Simulation summary

Within DFT-LDA, ordered Hf0.5Ti0.5S2 [C2/c, monoclinic] (remark: doubtful: it includes the strain energy of another functional's geometry) is found to have a formation enthalpy of -1.75 eV per atom.

Sc4RuIr3 [I4/mmm] was studied in HSE06 hybrid DFT (remark: doubtful: it includes the strain energy of another functional's geometry), where its formation enthalpy equals -1.15 eV per atom.

Within DFT-LDA, ordered TaTe1.5Se0.5 [P-3m1, trigonal] (remark: doubtful: it includes the strain energy of another functional's geometry) is found to have a formation enthalpy of -0.38 eV per atom.

Within r2SCAN+rVV10, ordered GeI1.25Br0.75 [Cm, monoclinic] is found to have a formation enthalpy of -0.64 eV per atom.

ordered Mg0.75Cd0.25O [Cmmm, orthorhombic] was studied in SevenNet-0 (machine-learned potential), where its formation enthalpy equals -2.24 eV per atom.

Within r2SCAN meta-GGA, ordered RbAu3Si0.5Ge0.5 [R3m, rhombohedral] is found to have a formation enthalpy of -0.27 eV per atom.

Within MACE-MPA-0 (machine-learned potential), In3Cu2La [P6/mmm, hexagonal] is found to have a formation enthalpy of -0.23 eV per atom.

Within GGA-PBEsol, L12 Mn3Ge is found to have a formation enthalpy of -0.07 eV per atom.

Within PET-OMat-S (machine-learned potential), Cd4TaNbN6 [C2] is found to have a formation enthalpy of -0.20 eV per atom.

Within BLYP, scandium tantalate [C2/m, monoclinic] is found to have a formation enthalpy of -3.52 eV per atom.

Within DFT-LDA, Al4In2N3As3 [P3m1, trigonal] (remark: doubtful: it includes the strain energy of another functional's geometry) is found to have a formation enthalpy of -0.39 eV per atom.

Zr2Pr2O5S2 [I4/mmm, tetragonal] was studied in MACE-MPA-0 (machine-learned potential), where its formation enthalpy equals -3.12 eV per atom.

SnHgAg2STe3 [Cm, monoclinic] was studied in SG4, where its formation enthalpy equals -0.10 eV per atom.

Within PET-OMat-S (machine-learned potential), ordered CdSi0.5Ge0.5P0.5As1.5 [P1, triclinic] is found to have a formation enthalpy of -0.11 eV per atom.

AuPtLaAl [R3m, rhombohedral] was studied in revTPSS, where its formation enthalpy equals -0.83 eV per atom.

Ni2Pt2Cr [C2/m, monoclinic] was studied in DFT-LDA (remark: not the ground state; doubtful: it includes the strain energy of another functional's geometry), where its formation enthalpy equals -0.05 eV per atom.

CuRh2Mo [Pmmm, orthorhombic] was studied in r2SCAN meta-GGA, where its formation enthalpy equals -0.12 eV per atom.

Within LAK, ZrLuPSe [R3m, rhombohedral] is found to have a formation enthalpy of -1.53 eV per atom.

ordered LaTa0.5Nb0.5Se4 [C2, monoclinic] was studied in r2SCAN+SOC (remark: doubtful: it includes the strain energy of another functional's geometry), where its formation enthalpy equals -1.39 eV per atom.

ordered InAs0.75Sb0.25 [R3m, rhombohedral] was studied in HSE06 hybrid DFT, where its formation enthalpy equals -0.31 eV per atom.

AlYSi [Cmcm, orthorhombic] was studied in HSE06 hybrid DFT, where its formation enthalpy equals -0.52 eV per atom.

Within optB88-vdW, germanium disulfide [P42/nmc, tetragonal] (remark: doubtful: it includes the strain energy of another functional's geometry) is found to have a formation enthalpy of -0.41 eV per atom. As measured, GeS2 (P21/c) has a formation enthalpy of -125 kJ/mol (at 298 K, by fluorine bomb calorimetry).

Within PET-OMat-S (machine-learned potential), PbZnCu2S2Se2 [Fmm2, orthorhombic] is found to have a formation enthalpy of -0.35 eV per atom.

CsCl-type CoSi [Pm-3m] was studied in MS-B86bl (remark: doubtful: it includes the strain energy of another functional's geometry), where its formation enthalpy equals -0.44 eV per atom. In the lab, CoSi (P213) shows a formation enthalpy of -100.8 kJ/mol (298 K).